Calculated properties

We ran r2SCAN on cubic Hg<sub>4</sub>Ni<sub>4</sub>OF<sub>13</sub> (space group F-43m) and found that its formation energy from the elements is -1.8 eV per atom.
We ran Boltzmann equation in r2SCAN on Ti6Ga2O (space group Fm-3m) and found that its coherence fraction κ<sub>C</sub>/(κ<sub>P</sub> + κ<sub>C</sub>) at 300 K from r2SCAN BTE calculations is 2.84 %, its κ<sub>L</sub> anisotropy (max/min) at 300 K from the r²SCAN phonon BTE is 1.00, its r2SCAN BTE phonon thermal conductivity κ<sub>ph</sub> in the direction of poorest heat conduction at 300 K is 12.89 W/(m·K), its r2SCAN BTE mode-averaged phonon linewidth normalized by frequency at 300 K is 0.76 % and its orientationally averaged κ<sub>lat</sub> at 300 K from r2SCAN is 12.89 W/(m·K).
When cubic barium indium niobium oxide BaInNb<sub>2</sub>O<sub>6</sub> (space group Fm-3m) is calculated with r2SCAN, the current spin polarisation (positive for majority spin) is 0.00 %, the lowest plasma frequency ω<sub>p</sub> along any direction is 3.79 eV, the maximum plasma frequency over all directions is 3.79 eV, the product of bulk resistivity and electron mean free path is 21.2 10⁻¹⁶ Ω m², the product of bulk resistivity and mean free path along the most favourable axis is 21.2 10⁻¹⁶ Ω m² and the (ρλ)_max (worst axis) is 21.2 10⁻¹⁶ Ω m².
We ran r2SCAN, at 300 K with vibrations on orthorhombic zirconium tin oxide ZrSn<sub>2</sub>O<sub>6</sub> (space group Cmmm) and found that its r2SCAN volume at 300 K including vibrational effects is 12.46 Å3/atom.
When BiZrNbO6 (space group Pna21) is calculated with HSEsol, of the electrons alone, at long wavelengths, the index of refraction (n) is 2.296 and the birefringence magnitude is 0.078.
When tetragonal Co<sub>5</sub>Si<sub>9</sub>P (space group I-4) is calculated with r2SCAN, the magnetic moment is 0.0 μB/atom.
We ran LAK on triclinic potassium lithium magnesium phosphide K<sub>3</sub>LiMgP<sub>14</sub> (space group P1) and found that its formation energy from the elements is -0.4 eV per atom.
When trigonal CaTiTeO<sub>6</sub> (space group P312) is calculated with HSE06, the calculated direct band gap is 4.71 eV, the calculated band-gap energy (incl. SOC) is 4.40 eV, the volumetric mass density is 4.48 g/cm^3 and the ΔE vs. competing phases is -26 meV atom⁻¹.
When Mg4SiN4 (space group Cmcm) is calculated with r2SCAN, the average volume per atom is 11 Å3/atom.
We ran r2SCAN+U+rVV10 on monoclinic tantalum vanadium oxide TaVO<sub>5</sub> (space group P2<sub>1</sub>/c) and found that its average volume per atom is 16 Å3/atom. Experiment gives TaVO5 (Pnma) a volume of 16.19 Å³/atom (diffraction).
When orthorhombic copper palladium oxide CuPdO<sub>2</sub> (space group Pmmm) (temperature: 300) is calculated with Boltzmann equation in PET-MAD, on a structure that the potential relaxed and DFT didn't, the direction-averaged lattice thermal conductivity at 300 K from the phonon BTE with a machine-learning interatomic potential is 41.61 W/(m·K), the lattice thermal conductivity (LTC) along the highest-LTC direction, MLFF-based BTE, 300 K is 58.35 W/(m·K), the κ<sub>L</sub> along the lowest-κ direction at 300 K (MLIP, BTE) is 31.72 W/(m·K), the lattice thermal conductivity anisotropy ratio κ<sub>max</sub>/κ<sub>min</sub> at 300 K (BTE, machine-learned potential) is 1.84, the isotropic average of κ<sub>l</sub> at 300 K in the absence of isotopic disorder (MLFF-based Boltzmann transport calculation) is 44.25 W/(m·K) and the average fractional linewidth Γ/ω at T = 300 K from the phonon BTE with an ML potential is 0.85 %.
When MgWMo2N6 (space group R3m) is calculated with HSE06, the calculated band-gap energy is 1.5 eV.
When La3BiO4 (space group P4/mmm) is calculated with r2SCAN, from the optical spectrum, the ω<sub>p</sub>,intra is 2.95 eV.
We ran HSE06 on monoclinic platinum titanium oxide Pt<sub>2</sub>TiO<sub>6</sub> (space group C2/m) and found that its calculated band-gap energy is 1.9 eV.
We ran r2SCAN on the (210) facet of cubic strontium titanium tantalum oxide Sr<sub>4</sub>TiTa<sub>3</sub>O<sub>12</sub> (space group Im-3m) and found that its surface formation energy is 1.4 J/m².
We ran r2SCAN+rVV10 on orthorhombic NaGa(CN<sub>2</sub>)<sub>2</sub> (space group Pnma) and found that its average volume per atom is 13 Å3/atom.
We ran r2SCANh on orthorhombic Ag<sub>3</sub>AsS<sub>4</sub> (space group Pmn2<sub>1</sub>) and found that its formation energy from the elements is -0.2 eV per atom.
We ran DD-r2SCANH with spin-orbit coupling on orthorhombic CuC<sub>2</sub>N<sub>3</sub> (space group Cmcm) and found that its lowest direct band-to-band transition energy minus band gap in DD-r2SCANH is 0.16 eV.
We ran HSE06 on monoclinic cesium magnesium tin telluride Cs<sub>2</sub>MgSnTe<sub>4</sub> (space group C2/c) and found that its calculated direct band gap is 1.42 eV and its calculated band-gap energy (incl. SOC) is 1.31 eV.
When Li2Ti3Pd2AgIn3 (space group Imm2) is calculated with HSEsol, the formation energy from the elements is -0.4 eV per atom.
When monoclinic TiTaSbO<sub>6</sub> (space group C2) is calculated with HSE06, the calculated direct band gap is 3.67 eV.
We ran optB86b-vdW on monoclinic Po<sub>2</sub>Te (space group C2) and found that its magnetic moment is 0.0 μB/atom.
When tetragonal Sm<sub>2</sub>O<sub>2</sub>Te (space group I4/mmm) is calculated with r2SCAN+rVV10, the volumetric mass density is 7.55 g/cm^3 and the ΔE vs. competing phases is -172 meV atom⁻¹.
When BeB4S7 (space group Cc) is calculated with r2SCAN, the average volume per atom is 14 Å3/atom.
When half-Heusler HfIrBi is calculated with r2SCAN, with independent particles, the extinction coefficient k of the film at 365 nm is 2.71 and the n<sub>film</sub>(365 nm) is 4.30.
We ran r2SCAN on Rb2WO2F4 (space group Ama2) and found that its G is 14 GPa and its Young's modulus is 37 GPa.
We ran G0W0@r2SCAN, with spin-orbit coupling where it matters, averaged at 300 K on orthorhombic Zn<sub>3</sub>In<sub>2</sub>As<sub>2</sub>Se<sub>2</sub>S (space group Imm2) (start: r²SCAN, carriers: electrons) and found that its G0W0 avg. electron mass m* is 0.10 m0.
We ran r2SCAN on tetragonal tungsten phosphide WP (space group P4<sub>2</sub>mc) and found that its bulk modulus K is 258 GPa.
When γ-TeO<sub>2</sub> (space group P2<sub>1</sub>2<sub>1</sub>2<sub>1</sub>) is calculated with HSE06, the calculated direct band gap is 4.58 eV, the volumetric mass density is 5.37 g/cm^3 and the ΔE vs. competing phases is 11 meV atom⁻¹. In experiments on TeO2 (alpha-TeO2 (paratellurite), P41212), the smallest direct gap is 3.79 eV (powder, diffuse reflectance spectroscopy). In experiments on TeO2 (tetragonal, P41212), the density is 5.99 g/cm³ (298 K, X-ray density).
When marcasite-type RuTe<sub>2</sub> (space group Pnnm) is calculated with r2SCAN, the average volume per atom is 23 Å3/atom. Experiment gives it a volume of 22.66 Å³/atom (diffraction).
We ran rev-vdW-DF2 on rhombohedral SbAsTe<sub>2</sub>S (space group R3m) and found that its formation energy from the elements is -0.1 eV per atom.
We ran r2SCAN on the (116) facet of tetragonal intermetallic MnAg<sub>3</sub> (space group I4/mmm) and found that its surface formation energy is 1.1 J/m².